DFT results

Task: estimate the r2SCAN meta-GGA result for the (11-20) surface of HgSiN2 (P3m1) (6.3 Å film) (remark: doubtful: the cells may differ in a second way, such as a distortion that only some of them made, so their differences needn't come from the stated change).
Answer: theoretical band-gap energy 2.00 eV

Task: estimate the HSE06@PBE result for Ga2AlN3(11-20) (#156) (9.5 Å thin film).
Answer: theoretical band-gap energy 3.14 eV
When Ga2AlN3 (alloy, P63mc) is measured, the band gap is 4.09 eV (film, photoluminescence peak).